Simulation summary

Calculations on ScNbGe4 [F222, orthorhombic] (using the ScNbSi4 cell parameters) with GGA-PBEsol yield a mean distance to the closest neighbouring atom of 2.598 Å and a mean bond length between the Ge site and its 14 nearest neighbours of 2.886 Å.

Calculations on ordered In0.75Ga0.25N [R3m, rhombohedral] with GGA-PBEsol yield a crystallographic density Dx of 6.750 g/cc, a mean distance to the closest neighbouring atom of 2.073 Å, an a of 3.439 Å, a c-axis lattice parameter of 33.87 Å and a mean bond length between the N site and its 4 nearest neighbours of 2.111 Å.

With GGA-PBE, we obtain for ordered In1.5Ga0.5O3 [R3, rhombohedral] a computed band gap Eg of 1.14 eV.

With GGA-PBE, we obtain for Mo2GaC MAX phase [P63/mmc] an average DOS within approximately ±0.2 eV of the Fermi level of 0.588 states/eV per atom.

With r²SCAN, we obtain for PbMgS2 [P3m1, trigonal] an electron effective mass m* of 0.52 m0.

Calculations on GaBO2S [Ima2, orthorhombic] (+3.6% shear deformation between [010] and [001]) with r²SCAN yield an electron effective mass m* of 0.36 m0.

Calculations on ordered W0.5Mo0.5Se0.75Te1.25 [P3m1, trigonal] (-1% axial strain in the [0001] direction) with rev-vdW-DF2 yield an electron effective mass m* of 0.46 m0.

With LDA, we obtain for GePbCSn [R3m, rhombohedral] a volume of 23.3 Å³/atom.

Calculations on CoNiRuAl [I-4m2, tetragonal] with GGA-PBEsol yield a volume of 11.9 Å³/atom.

With PET-OMAD-S (machine-learned potential), we obtain for tungsten trisulfide [Cmcm, orthorhombic] a volume of 25.3 Å³/atom.

With GGA-PBE, we obtain for ordered In0.75Ga0.25P [Cm, monoclinic] (using the In3GaAs4 cell parameters) (remark: without LO-TO splitting) a top zone-centre optical mode of 282 cm⁻¹.

In experiments on unstrained K2NaAlF6 (Fm-3m), the refractive index is 1.376 (at 589 nm). Calculations on elpasolite (dipotassium sodium hexafluoroaluminate) (+1% biaxial strain parallel to (110)) with GGA-PBEsol yield a softest optical mode frequency at q = 0 (negative if unstable) of 36.43 cm⁻¹, an average ε∞ of 2.008 and a n_avg (long-wavelength limit, mean over directions) of 1.417.

With GGA-PBE, we obtain for AgBaGaF6 [P312, trigonal] (remark: without LO-TO splitting) a top zone-centre optical mode of 489 cm⁻¹.

As measured, Bi2O3 (P21/c) has a band gap of 2.9 eV. With PBE+D4, we obtain for Bi2O3 [P-3m1] a computed band gap Eg of 1.02 eV.

With PET-OMat-S (machine-learned potential), we obtain for ordered InP0.25As0.75 [Pmm2, orthorhombic] (+2.4% biaxial strain parallel to (001)) a softest optical mode frequency at q = 0 (negative if unstable) of 52.20 cm⁻¹.

Calculations on rocksalt lanthanum nitride [Fm-3m, cubic] (+1.5% shear deformation between [110] and [001]) with LAK yield an E_strain of 1.034 meV atom⁻¹ and a tangential stress of 1.161 GPa.

Calculations on KRbMn2F6 [Fm-3m] (+2.25% biaxial strain in the (001) plane) with CHGNet 0.3.0+D3(BJ) (machine-learned potential) yield a volume of 15.9 Å³/atom.

With LDA, we obtain for GaScAl2O6 [R3, rhombohedral] (biaxially strained by -2.25% in the (0001) plane, cell otherwise fixed) a computed band gap Eg of 5.11 eV.

With GGA-PBEsol, we obtain for marcasite-type ruthenium diantimonide [Pnnm, orthorhombic] (-0.75% biaxial strain parallel to (100)) a first-shell Ru bond distance (max.) of 2.642 Å and a relative change in the (100) interplanar spacing of 0.542 %.

Calculations on ordered GeS0.5Te0.5 [Cm, monoclinic] (-1.5% axial strain in the [010] direction) with PET-OMAD-S (machine-learned potential) yield a volume of 23.0 Å³/atom.

Calculations on PbC7 [P-6m2, hexagonal] with PBE+D3(BJ) yield a formation enthalpy of 2.78 eV/atom.

With GGA-PBE, we obtain for ordered Hg0.5Zn0.5S [R3m, rhombohedral] (under 2 GPa) a dilatation ΔV/V of -3.183 %.

Calculations on ordered PbZr0.5Ti0.5O3 [Pmm2, orthorhombic] (+1.5% biaxial strain parallel to (010)) with GGA-PBE yield an E_strain of 2.312 meV atom⁻¹ and a mean in-plane stress (negative in compression) of 1.867 GPa.

Calculations on dhcp copper (+1.5% axial strain in the [11-20] direction) with PET-OMat-S (machine-learned potential) yield an E_strain of 1.019 meV atom⁻¹ and a uniaxial stress (tension positive) of 1.751 GPa.